tetragonal GaIn₄As₅ [I-4] by PBEsol (remark: without LO-TO splitting) → highest optical phonon frequency at Γ 240 cm-1 [lab value: In0.8Ga0.2As (alloy, F-43m): highest zone-centre phonon 250 cm⁻¹ (far-infrared reflectivity)]
ZnAsSe2S [P-1], on the lattice of ZnPSe2S by rVV10 → computed direct gap E_g,dir 0.770 eV
monoclinic Pd₂ZnSi₂ [C2/m] by r²SCAN → atomic volume 16.0 A^3/atom
monoclinic BiAcRb₂S₄ [P2/m], pressurized to 6 GPa by MACE-MPA-0 (machine-learned potential) → atomic volume 27.7 A^3/atom
orthorhombic SnHf₂GeO₈ [Cmmm] by PBEsol → bulk modulus 217 GPa
ScAg5 [P4/mmm] by r²SCAN → formation energy -0.10 eV atom⁻¹
BaZnGa [P4/nmm] by PBEsol → C44 13.45 GPa, orientationally averaged unscreened plasma frequency 3.504 eV, intraband plasma energy for polarisation parallel to the basal plane 4.144 eV, ω_p ∥ c 1.576 eV, ρ_0λ averaged over transport directions 18.57 10⁻¹⁶ Ω m², in-plane ρλ product 13.57 10⁻¹⁶ Ω m²
rhombohedral PbKSeI [R3m] by rMS-RPBEl → conduction-band effective mass 0.67 m_0
rhombohedral Cu₃Zr₂Si [R-3m] by N12 (remark: doubtful) → formation energy -0.37 eV atom⁻¹
tetragonal InV₂ [I4/mmm] by HSE06 → lowest Γ-point phonon frequency excluding acoustic modes (imaginary reported as negative) 164.0 cm-1
trigonal In₂ZnGeO₆ [P-3m1] by r²SCAN+D3(BJ) → formation energy -1.41 eV atom⁻¹
Sc2InS [C2/m] by r²SCAN → computed band gap E_g 0.00 eV
tetragonal InSr₂BaO [P4/mmm] by optB86b-vdW → formation energy -1.40 eV atom⁻¹
monoclinic WMoGe₂Si₂ [C2/m] by PET-MAD-S 1.6 (machine-learned potential) → Voigt–Reuss–Hill shear modulus 157.2 GPa, Hill-averaged Young's modulus 367.3 GPa, Hill-averaged Poisson ratio 0.168, longitudinal sound velocity v_l (polycrystalline) 6.471 km s⁻¹, transverse acoustic velocity v_T in polycrystalline form 4.086 km s⁻¹, elastic-constant Debye temperature T_D 553.5 K
orthorhombic CuGeO₃ [Pmma], under biaxial strain of +0.5% in the (001) plane by r²SCAN+D3(BJ) (remark: not the ground state) → unit cell dimension a 8.291 angstrom, unit-cell edge length b 2.952 angstrom, unit-cell edge length c 4.819 angstrom, density ρ 5.187 g cm⁻³, mean nearest-neighbour distance 1.789 angstrom, smallest first-neighbour distance of copper 1.935 angstrom [lab value: CuGeO3 (Pmma): a = 8.5, b = 2.93, c = 4.8 Å (diffraction, on the paper's own axes); unstrained CuGeO3 (Pmma): density 5.1 g/cm³ (300 K)]
cubic PtNiV₆ [Pm-3] by PBEsol → electronic DOS in a window of about ±0.2 eV centered on the Fermi energy 1.378 states/eV per atom, Voigt–Reuss–Hill shear modulus 106.7 GPa, Hill-averaged Young's modulus 276.9 GPa, C11 418.1 GPa, C12 133.4 GPa, C44 87.83 GPa